* gamma-germanium telluride [Pnma], +2% biaxial strain in the (001) plane: r2SCAN+rVV10 longest Te–X distance (X = first-shell neighbor) 3.352 Å, strain perpendicular to the (001) plane -0.724 %
* rhombohedral AlBiF6 [R-3]: PBEsol+D3 (remark: doubtful: it relaxed to a cell whose proportions differ from the given one's by over 8%) conduction-band effective mass 0.93 m₀
* tetragonal CuRu2NbTa2 [P4mm]: DFT-PBEsol bulk modulus 232 GPa
* ZrRuRhGa [F-43m]: PBEsol+DMFT max. long-lived d moment (PM state) 0.033 μ_B, max. d-shell μ_inst 1.437 μ_B, m*/m_band 1.103
* Si [Ia-3], at 4 GPa: GFN1-xTB (tight binding) (remark: without LO-TO splitting) highest phonon wavenumber at q = 0 (without LO–TO splitting) 437 cm-1 [expt.: Si (diamond cubic, Fd-3m) at ambient pressure: highest zone-centre phonon = 520 cm⁻¹ (single crystal, micro-Raman)]
* rhombohedral NbLu2NaO6 [R3]: SOGGA (remark: doubtful) hole conductivity effective mass (directional harmonic mean) 5.021 m₀
* monoclinic Bi3K3Te2SSe3 [Cm]: DD-r2SCANH calculated VBM–CBM gap 1.9 eV
* LaYRuPd [F-43m]: DFT-PBEsol density of states N(E) averaged over approximately E_F ± 0.2 eV 0.594 states/eV per atom, mean carrier speed at the Fermi energy 3.570 10⁵ m/s, Hill shear modulus 23.09 GPa, E_VRH 64.38 GPa, second-order elastic constant C11 135.5 GPa, second-order elastic constant C12 84.34 GPa